* LiCaBi (Pnma), (101) surface: r2SCAN surface energy σ 0.70 J m⁻²
* Mn₅Ga₂Al (I4/mmm), (112) surface: r2SCAN surface energy σ 1.57 J m⁻²
* Cs₂AgAlF₆ (Fm3̄m): r2SCAN magnetic moment per atom 0.00 μB/atom
* germanium selenide (R3̄m): r2SCAN+rVV10 crystal density 5.30 g/cm3, formation energy ΔEcp relative to the most competing phases -15 meV per atom, cohesive energy (E_coh) 3.62 eV per atom; vs lab value: GeSe (Pnma): cohesive energy = 642 kJ/mol (heats of formation); GeSe (orthorhombic, Pnma): density = 5.6 g/cm³ (298 K)
* Ba2GaSbS5 (Pnma), (011) surface: r2SCAN+rVV10 ionization potential 4.90 eV
* Lu4Hf3O12 (P-1): HSE06 with spin-orbit coupling Eg (HSE06+SOC) 6.12 eV, VB-edge spin splitting Δv from HSE06 0.000 meV, linear-in-k spin-splitting parameter of the valence band edge from HSE06 0.00 eV Å, HSE06 Rashba fraction of the VBM spin texture 0.00 %, HSE06 spin splitting at the conduction band minimum 0.000 meV, linear-in-k spin-splitting parameter of the conduction band edge from HSE06 0.00 eV Å
* Ca₇Ge₃N₂ (Cmmm), (100) surface: r2SCAN surface energy σ 0.64 J m⁻²
* Zr₂TiN (Immm), double counting: fixed, bands: r2scan, kelvin: 600: r2SCAN+DMFT at 600 K with a fixed double counting magnetic-ion share of the DMFT DOS at the gap edge where that share is smaller (0 if gapless or if a wide band sets the gap) 0.00 %
* ordered BeGe₀.₅Si₀.₅P₂ (I4̄), (211) surface: r2SCAN surface energy σ 1.28 J m⁻²
* Mn₄CoNi₃Ge₄ (Pm): r2SCAN bulk elastic modulus 117 GPa
* cubic BaF2 (Fm-3m): HSE06 theoretical smallest valence-to-conduction band separation at the same k-point 8.88 eV, theoretical band gap with SOC 8.75 eV; vs lab value: smallest direct gap = 11.0 eV (far-UV reflectance), band gap = 10.6 eV
* CaAg2Cd9 (I41/amd), (100) surface: r2SCAN surface energy σ 0.77 J m⁻²
* L10 TiGa (P4/mmm), (110) surface: r2SCAN surface energy σ 1.59 J m⁻²
* tantalum trisulfide (C2/m): r2SCAN+rVV10 V/N 19.6 A^3/atom; vs lab value: volume = 19.46 Å³/atom (293 K, diffraction)
* SrCa4O5 (C2/m): HSE06 theoretical smallest valence-to-conduction band separation at the same k-point 5.48 eV
* SrTe₂ (I4/mcm): r2SCAN bulk elastic modulus 35 GPa
* Na₁₃Pb₂ (P1̄), (104) surface: r2SCAN surface energy σ 0.28 J m⁻²
* LaSb3Te6 (P21/m): r2SCAN+rVV10 crystal density 6.13 g/cm3, formation energy ΔEcp relative to the most competing phases 33 meV per atom, cohesive energy (E_coh) 3.31 eV per atom
* Ti₄TaN₄ (I4/m): derived from a Pourbaix diagram (r2SCAN, with tabulated energies of ions and oxides) max. ΔG_pbx per N atom (pH 1, −0.5 to 0 V) 3.345 eV
* MgGa₂SnN₄ (Pc): r2SCAN bulk elastic modulus 163 GPa
* chalcopyrite copper aluminum disulfide: the RPA on the bulk modulus (on r2SCAN's orbitals) RPA bulk modulus 81 GPa; vs lab value: bulk modulus = 94 GPa (chalcopyrite)
* Sr₂SnS₄ (Ama2): HSE06 theoretical band-gap energy 3.59 eV
* palmierite-type Ba₃Nb₂O₈: HSE06 theoretical band-gap energy 6.14 eV
* half-Heusler ScAuSn (F4̄3m): r2SCAN magnetic moment per atom 0.00 μB/atom